According to r2SCAN, Gd2Si [I4/mcm] has a volume of 25.9 Å³/atom.
According to r2SCAN, Dy4Fe2N7 [C2/m] has a volume of 12.1 Å³/atom.
According to r2SCAN, fcc Ge (spin-paired calculation) has a volume of 19.1 Å³/atom. When Ge (Fd-3m) is measured, the volume is 22.63 Å³/atom (diffraction).
According to r2SCAN+rVV10, Ba4Ti3O10 [Cmce] has a volume of 14.8 Å³/atom.
According to r2SCAN, Sr23Hf4SnO32 [Cmmm] has a volume of 17.3 Å³/atom.
At the PBEsol level, CuAsO4 [C2/c] shows a volume of 13.6 Å³/atom.
According to r2SCAN, La3CuN3 [P4/mmm] has a volume of 17.7 Å³/atom.
According to r2SCAN+rVV10, chalcopyrite CuInSe2 [I-42d] has a volume of 24.2 Å³/atom. Measurements on it find a volume of 24.30 Å³/atom (293 K, diffraction).
At the PBEsol level, Hf3OsCu2 [P-3m1] shows a volume of 16.6 Å³/atom.
According to r2SCAN, HoVO4 [I41/a] has a volume of 11.6 Å³/atom. Experimentally, HoVO4 (I41/amd) has a volume of 12.98 Å³/atom (diffraction).
At the r2SCAN level, Zr3W(P2O7)4 [P1] shows a volume of 14.7 Å³/atom.
According to r2SCAN, LiZn2GaSe4 [I-42m] has a volume of 22.9 Å³/atom.
According to r2SCAN+rVV10, Cu2BeGeS4 [I-4] has a volume of 16.9 Å³/atom.
According to r2SCAN, Sm2Ru [Pnma] has a volume of 25.0 Å³/atom.
At the r2SCAN level, Nb16C [P4/mmm] (spin-paired calculation) shows a volume of 17.5 Å³/atom.
According to r2SCAN+rVV10, SnSb2Te4 [R-3m] has a volume of 32.7 Å³/atom. In the lab, it shows a volume of 31.94 Å³/atom (diffraction).
At the r2SCAN+rVV10 level, K3GaTe3 [P21/c] shows a volume of 36.8 Å³/atom.
According to HSE06+D3, ZnSe has a volume of 22.2 Å³/atom. Experimentally, it has a volume of 22.55 Å³/atom (diffraction).
According to r2SCAN, La3MgAl2 [P-3m1] has a volume of 28.8 Å³/atom.
According to r2SCANh, BaSr23Sn4O32 [Cmmm] has a volume of 17.4 Å³/atom.
At the r2SCAN+rVV10 level, Cs8K8Pb15TcCl48 [P1] shows a volume of 32.7 Å³/atom.
At the r2SCAN+rVV10 level, BiGe2Te4 [C2/m] shows a volume of 31.0 Å³/atom.
At the HSE06 level, Cu2HgSiSeS3 [Cm] shows a volume of 20.3 Å³/atom.
At the r2SCAN level, Y3Ni [Pnma] shows a volume of 26.7 Å³/atom.